DFT results

* magnesium beryllium selenide Mg2BeSe3 (space group Cc): PBEsol volume 22.6 Å³/atom
* platinum telluride PtTe (space group R3m): HSE06 volume 22.2 Å³/atom; vs measured: PtTe (P63/mmc): volume 19.93 Å³/atom (diffraction)